Calculated properties

Compound, Symmetry, Functional, Remark, E_f [eV/atom], observed
TlK2PO4, "Imm2, no. 44", DFT-r2SCAN, -, -2.14, -
Fe2Pb2OS2F2, "I4/mmm, no. 139", DFT-HSE06, -, -1.42, -
Au5Pd, "Cmmm, no. 65", r²SCAN+rVV10, -, -0.07, -
TiAl, "Cmme, no. 67", DFT-r2SCAN, -, -0.19, TiAl (P4/mmm): formation enthalpy -72.81 kJ/mol
ordered BaSe2.5S0.5, "C2, no. 5", DFT-r2SCAN, -, -1.19, -
zinc fluorozirconate, "R-3, no. 148", DFT (LDA), doubtful: it includes the strain energy of another functional's geometry, -3.35, -
SnCd3Te4, "I-42m, no. 121", PET-OMAD-S (machine-learned potential), -, -0.24, -
Zn2Cu4Y, "I4/mmm, no. 139", DFT-r2SCAN, -, -0.24, -
CdZn2In2O6, R3m, SevenNet-0 (machine-learned potential), -, -1.40, -
HgSnCs2Br6, "R-3, no. 148", DFT-PBEsol, -, -1.26, -
Zn6HfMg2, "P6/mmm, no. 191", r²SCAN+D3(BJ)-ATM, -, -0.14, -
Zn2RuGe, "P6_3/mmc, no. 194", DFT-r2SCAN, -, -0.12, -